First-principles data

According to HSE06, hexagonal CaLiSb (P63mc) has a calculated minimum vertical gap between the valence and conduction bands of 1.71 eV.
According to HSE06, orthorhombic BiF3 has a calculated minimum vertical gap between the valence and conduction bands of 6.93 eV.
At the HSE06 level, tetragonal Cs2F6MgMn (P4/mmm) shows a calculated minimum vertical gap between the valence and conduction bands of 6.67 eV and a volumetric mass density of 4.87 g/cm^3.
At the HSE06 level, rhombohedral BrO3Rb (R3m) shows a calculated minimum vertical gap between the valence and conduction bands of 5.40 eV.
At the HSE06 level, rhombohedral F2HNa (R-3m) shows a calculated minimum vertical gap between the valence and conduction bands of 9.22 eV.
At the r2SCAN level, orthorhombic CoPS (Pca21) shows a calculated minimum vertical gap between the valence and conduction bands of 1.82 eV.
At the r2SCAN level, rhombohedral CuO2Tb (R-3m) (remark: 4f levels left out) shows a calculated minimum vertical gap between the valence and conduction bands of 2.95 eV.
According to HSEsol, orthorhombic Br4Cs2I2Pd (Cmmm) has a calculated minimum vertical gap between the valence and conduction bands of 1.03 eV, a calculated band gap including spin-orbit coupling of 0.89 eV, a volumetric mass density of 4.81 g/cm^3 and a decomposition energy (negative if stable) of 32 meV per atom.
At the r2SCAN0 level, tetragonal F6SiSr (I4/m) shows a calculated minimum vertical gap between the valence and conduction bands of 10.72 eV, a volumetric mass density of 2.91 g/cm^3 and a decomposition energy (negative if stable) of 35 meV per atom.
At the HSE06 level, monoclinic Cl6MnRb2Ti (C2/m) shows a calculated minimum vertical gap between the valence and conduction bands of 2.80 eV and a volumetric mass density of 2.88 g/cm^3.
According to r2SCAN+U, orthorhombic BiCrO3 (Pna21) has a calculated minimum vertical gap between the valence and conduction bands of 2.73 eV.
At the HSE06 level, orthorhombic CuO2Rb (Pmmm) shows a calculated minimum vertical gap between the valence and conduction bands of 2.88 eV.
According to HSE06, LuBiO3 (Pnma) has a calculated minimum vertical gap between the valence and conduction bands of 3.96 eV.
According to HSE06, monoclinic Na2S3Zr (P21/m) has a calculated minimum vertical gap between the valence and conduction bands of 2.27 eV.
At the HSE06 level, Ga2Cr3O8 (C2/m) shows a calculated minimum vertical gap between the valence and conduction bands of 2.05 eV and a volumetric mass density of 5.00 g/cm^3.
According to r2SCAN, KRuO3 (Pm-3m) has a calculated minimum vertical gap between the valence and conduction bands of 0.27 eV.
At the r2SCAN+D4 level, trigonal AlCl2ScTe2 (P3m1) shows a calculated minimum vertical gap between the valence and conduction bands of 1.93 eV.
At the r2SCAN+U level, LuMnMo2ReO12 (R3) shows a calculated minimum vertical gap between the valence and conduction bands of 2.62 eV.
At the HSE06 level, tetragonal MoO3 (P4/nmm) shows a calculated minimum vertical gap between the valence and conduction bands of 0.82 eV. Experimentally, MoO3 (orthorhombic alpha-MoO3, Pnma) has a smallest direct gap of 3.2 eV (nanostructure, diffuse reflectance spectroscopy).
At the HSE06 level, alpha-cristobalite GeO2 (P41212) shows a calculated minimum vertical gap between the valence and conduction bands of 5.45 eV. Measurements on GeO2 (rutile, P42/mnm) find a band gap of 4.68 eV (10 K, optical absorption).
According to HSE06, VBO4 (I-4) has a calculated minimum vertical gap between the valence and conduction bands of 4.50 eV.
According to HSE06, tetragonal CaH8LiMn (I-4) has a calculated minimum vertical gap between the valence and conduction bands of 4.00 eV.
According to HSE06, cubic ClKO4 (F-43m) has a calculated minimum vertical gap between the valence and conduction bands of 7.06 eV, a volumetric mass density of 2.11 g/cm^3 and a decomposition energy (negative if stable) of 114 meV per atom. In experiments on it, the density is 2.177 g/cm³ (cubic, 613 K, X-ray density, X-ray powder diffraction). In experiments on ClKO4 (Pnma), the band gap is 6.0 eV (approximate value).
According to HSE06, tetragonal As2Ba2CoMn2O2 (I4/mmm) has a calculated minimum vertical gap between the valence and conduction bands of 1.43 eV.
At the PBE level, tetragonal CoCs4O4 (P-421c) shows a calculated minimum vertical gap between the valence and conduction bands of 0.84 eV.
At the HSE06 level, antifluorite Mg2Ge (Fm-3m) shows a calculated minimum vertical gap between the valence and conduction bands of 1.79 eV. As measured, Mg2Ge (Fm-3m) has a smallest direct gap of 1.6 eV (fluorite, Γ15 to Γ1 transition, from optical spectra).
At the HSE06 level, monoclinic H6HgSi2 (P21/c) shows a calculated minimum vertical gap between the valence and conduction bands of 3.59 eV.
At the r2SCAN+U level, monoclinic INa2NiO6 (C2/c) shows a calculated minimum vertical gap between the valence and conduction bands of 0.89 eV.
At the r2SCAN level, tetragonal ClFLi2 (P4/mmm) shows a calculated minimum vertical gap between the valence and conduction bands of 7.31 eV.
According to HSE06, orthorhombic GaHg2Se4Tl (I222) has a calculated minimum vertical gap between the valence and conduction bands of 2.42 eV.
At the r2SCAN level, rhombohedral Cu3Ge4O12Re (R-3) shows a calculated minimum vertical gap between the valence and conduction bands of 0.66 eV.
According to r2SCAN+U, Zn4FeScO7 (R3m) has a calculated minimum vertical gap between the valence and conduction bands of 2.23 eV.